Computed values

According to DFT-PBEsol, monoclinic AuAgS$_2$ [C2/m, No. 12] has a formation energy of -0.1 eV/atom.
At the r²SCAN+rVV10 level, monoclinic InSnS$_2$Br [P2$_1$/m, No. 11] shows a calculated band gap of 1.5 eV.
According to DFT-PBEsol, the (001) surface of TiNb2Mo6 [P-1] (15.1 Å film) has a surface energy of 3.1 J/m2.
According to r²SCAN+SOC, the (110) facet of tetragonal SnCuSb$_2$ [I$\bar{4}$2d, No. 122] (6.5 Å thick film) has a surface energy of 0.6 J/m2.
According to SCAN+rVV10, triclinic Li$_4$H$_{16}$As$_3$PC$_4$O$_{12}$ [P1, No. 1] (remark: doubtful: it includes the strain energy of another functional's geometry) has an energy of mixing from LiH4PCO3 and LiH4AsCO3 in the P21/c structure of 0.511 meV/atom.
At the AM05 level, cubic Al$_4$CuZnO$_8$ [F$\bar{4}$3m, No. 216] (remark: doubtful: it includes the strain energy of another functional's geometry) shows a formation energy of -2.4 eV/atom.
According to PET-OMAD-S (machine-learned potential), the (11$\bar{2}$0) facet of rhombohedral SrBaSeTe [R3m, No. 160] (11.6 Å thick film) has a surface energy of 0.6 J/m2.
At the r²SCAN+SOC level, Au substituting for Ir in Ca2Ir2GaAl [C2/c] (1 in 8) (remark: doubtful: it includes the strain energy of another functional's geometry) shows a substitution energy of -0.3 eV.
At the HSE06+D3(BJ) level, a 2D slab of monoclinic Pt$_3$Se$_4$Te$_2$ [Cm, No. 8] (2-layer slab) shows a calculated smallest direct gap of 0.604 eV.
At the optB88-vdW level, Mg substituting for Li in Li2CaZrAs4 [P4mm] (25% Mg) shows a density of states within about 0.4 eV of the Fermi level of 0.252 states/eV per atom.
According to rVV10, triclinic Re$_2$W$_2$SSe$_7$ [P1, No. 1] has a density of states within about 0.4 eV of the Fermi level of 0.401 states/eV per atom.
According to DFT-PBEsol, orthorhombic Al$_6$ZnMgEu$_2$ [C222, No. 21] has a density of states within about 0.4 eV of the Fermi level of 1.403 states/eV per atom, a spin polarisation near the Fermi level of 80.30 %, a shear modulus (Hill average) of 40.20 GPa, a Young's modulus (Hill average) of 98.59 GPa, a highest zone-centre vibration of the computed cell of 400.8 cm⁻¹ and a largest spin moment on one atom of 6.792 μB.
At the DFT-PBEsol level, a P-for-O substitution (site 2 of 2) in rhombohedral In$_2$MgGeO$_6$ [R3, No. 146] (sublattice concentration 1/24) shows a calculated widest gap near the Fermi level of 0.483 eV and a calculated gap between filled and empty levels of 0.483 eV.
At the AM05 level, LaNbO4 [P2/c] shows a calculated widest gap near the Fermi level of 3.392 eV and a calculated gap between filled and empty levels of 3.392 eV. Experiment gives LaNbO4 (monoclinic fergusonite, C2/c) a band gap of 4.35 eV (powder, UV-vis diffuse reflectance).
At the DFT-PBEsol level, the (100) facet of tetragonal CuBaGe$_3$ [I4mm, No. 107] (9.0 Å thick film) shows a work function of 3.6 eV.
According to DFT (LDA), monoclinic Sn$_2$Au$_3$Pd$_2$ [C2/m, No. 12] (remark: doubtful: it includes the strain energy of another functional's geometry) has a formation energy of -0.2 eV/atom.
At the r²SCAN+rVV10 level, a neutral Co self-interstitial in rhombohedral Au$_2$Co$_3$Ta$_2$ [R$\bar{3}$m, No. 166] (28 atoms per supercell, pure elements as reference) (remark: doubtful: it includes the strain energy of another functional's geometry) shows a formation energy of -0.8 eV.
At the DFT (LDA) level, tetragonal Ga$_5$Ni [I4/mcm, No. 140] (remark: doubtful) shows a density of states within about 0.4 eV of the Fermi level of 0.261 states/eV per atom.
At the rev-vdW-DF2 level, Zr2Ta2MoC5 [C2/m] shows a density of states within about 0.4 eV of the Fermi level of 0.298 states/eV per atom.
According to vdW-DF2, a (10$\bar{1}$0) slab of Sn$_2$InPd$_2$Au (roughly 12 angstroms thick, using the ordered phase's crystallographic axes, outermost tin atoms replaced by bismuth) has a density of states within about 0.2 eV of the Fermi level of 0.332 states/eV per atom.
According to TASK, a neutral Pt vacancy in tetragonal GaPt$_2$Ti$_3$ [P4/mmm, No. 123] (24 atoms per supercell) has a density of states within about 0.4 eV of the Fermi level of 0.874 states/eV per atom.
According to DFT-r2SCAN, the (010) facet of orthorhombic Mo$_3$V$_2$Ta$_3$ [Immm, No. 71] (11.2 Å thick film) has a mean distance to the nearest neighbour of 2.644 Å, a distance between the film's outermost nuclei of 9.004 Å and a shortest distance between two atoms of 2.529 Å.
According to rev-vdW-DF2, a neutral O interstitial in Zr4RhGa [I422] (24-atom cell) has a density of states within about 0.4 eV of the Fermi level of 1.050 states/eV per atom.
According to rev-vdW-DF2, the (010) facet of α-hafnium diantimonide (18.7 Å thick film) has a work function of 4.9 eV.